Calculated properties

According to BEEF-vdW, a (100) slab of Mo2BC (molybdenum boron carbide) (space group Cmcm) (7.7 Å thin film) has a density of states within about 0.2 eV of the Fermi level of 0.572 states/eV per atom. At the r²SCAN+rVV10 level, a (11-20) slab of zirconium aluminum nitride (Zr2AlN) (space group R-3m) (4.8 Å thin film) shows a density of states within about 0.2 eV of the Fermi level of 0.457 states/eV per atom. At the HSE level, Cu_Zn in barium gold zinc phosphide (Ba3Au2Zn2P4) (space group P-3m1) (sublattice concentration 1/8) shows a density of states within about 0.4 eV of the Fermi level of 0.056 states/eV per atom. At the r²SCAN level, the (010) surface of NbPtGe (space group Pnma) (9.8 Å film) shows a theoretical band gap of 0.00 eV. When bulk NbPtGe (Pnma) is measured, the band gap is 0 eV (metallic, no gap). According to DD-RSH-CAM, Mn_Mg (site 2 of 2) in beta-magnesium molybdate (sublattice concentration 1/8) has a theoretical widest gap near the Fermi level of 6.852 eV, a theoretical gap between filled and empty levels of 6.852 eV, a net spin moment of the cell of 5 μB and a largest spin moment on one atom of 4.481 μB. In experiments on undoped MgMoO4 (C2/m), the band gap is 4.97 eV (single crystal, optical absorption edge). According to vdW-DF-C09, Al_B in CoLaBN (space group P4/nmm) (sublattice concentration 1/8) has a density of states within about 0.4 eV of the Fermi level of 0.370 states/eV per atom. At the HLE17 level, intermetallic TiAl2 (space group I41/amd) shows a density of states within about 0.4 eV of the Fermi level of 0.485 states/eV per atom. According to r²SCAN, neutral Al_Ca (12-fold site) in intermetallic Ca3Ga4Al2 (space group C2/m) (calculated in a cell of 27 atoms) has a density of states within about 0.4 eV of the Fermi level of 0.364 states/eV per atom. According to GGA-PBEsol, As_Mn in intermetallic MnCo2Sn (space group Fm-3m) (sublattice concentration 1/8) has a substitution energy of 0.80 eV. At the GGA-PBEsol level, S_P (site 3 of 3) in Ga6P5As (space group P-4m2) (sublattice concentration 1/20) shows a substitution energy of 0.49 eV. At the r²SCAN level, Mo substituting for Mn (14-fold site) in LaMn12 (space group I4/mmm) (8.33% Mo) (remark: doubtful) shows a lattice constant a of 8.824 Å, a lattice constant c of 5.074 Å, a mean distance from the doped site to its nearest neighbour of 2.407 Å and a change in volume per atom of 7.239 %. According to GGA-PBEsol, a film with its surfaces parallel to the (100) planes of intermetallic LaAuInGa2 (t_film ≈ 9 Å, surface ∥ parent {100}_tet, Tl replacing the outermost Ga) has a mean distance to the nearest neighbour of 2.797 Å, a height between the outermost atoms of 8.231 Å and a distance from a replaced site to the nearest atom of the rest of the film of 2.767 Å.